LaI2 (I4/mmm) by vdW-DF-cx → volume 34.4 Å³ per atom [experiment: volume 35.81 Å³/atom (diffraction)]
trigonal CsBiRe₂O₈ (P3̄m1) by r2SCAN meta-GGA → volume 21.9 Å³ per atom
tetragonal In₅N₂P₂As (I4̄m2), under biaxial strain of -2% in the (001) plane by PET-OMAD-S (machine-learned potential) → volume 21.2 Å³ per atom
tetragonal Ca₂ZrSnO₆ (I4/m) by r2SCAN meta-GGA → volume 12.9 Å³ per atom